Simulation summary

LDA predicts that Cu3Pt2 (#166) has a volume of 12.8 Å³ per atom.
PET-MAD-S 1.6 (machine-learned potential) predicts that Ti5NbC6 (#164) (-1.5% [0001] uniaxial strain) has a volume of 10.3 Å³ per atom.
GGA-PBEsol predicts that TaZrHf2N4 (#156) has a volume of 11.2 Å³ per atom.
BEEF-vdW predicts that ordered Ta2.5Nb1.5Pt (#38) has a volume of 17.7 Å³ per atom.
SOGGA predicts that Mg4PbTe2SSe2 (#8) has a volume of 23.2 Å³ per atom.
GGA-PBEsol predicts that PbHgF6 (#148) (remark: doubtful: two programs disagree under PBEsol) has a volume of 16.7 Å³ per atom.
GGA-PBEsol predicts that B1 ZrC has a volume of 12.7 Å³ per atom. When it is measured, the volume is 12.98 Å³/atom (298 K, diffraction).
LDA predicts that CdSe (#152) has a volume of 23.6 Å³ per atom. Experiment gives CdSe (P63mc) a volume of 28.05 Å³/atom (diffraction).
HSE predicts that Ti3ZnAl2 (P4/mmm) has a volume of 15.8 Å³ per atom.
r²SCAN gives Sn3Si5GeC3 (#8) (biaxial ε_∥ = +3%, (001) plane) a volume of 19.2 Å³ per atom.
r²SCAN predicts that AlB2N3 (P63mc) (-0.5% biaxial strain in the (0001) plane) has a volume of 7.3 Å³ per atom.
optB88-vdW gives NiGe (#59) a volume of 13.5 Å³ per atom. In experiments on NiGe (Pnma), the volume is 13.40 Å³/atom (diffraction).
r²SCAN+D3(BJ)-ATM gives CdHg3Te4 (R3m) (at 1.5 GPa) a volume of 33.8 Å³ per atom.
r²SCAN gives MoSi2-type AlAu2 (-0.8% [110] uniaxial strain) a volume of 16.4 Å³ per atom.
r²SCAN gives K2Sb2STe2Se (P1) a volume of 36.8 Å³ per atom.
r²SCAN gives SnIn4 (#12) a volume of 26.6 Å³ per atom.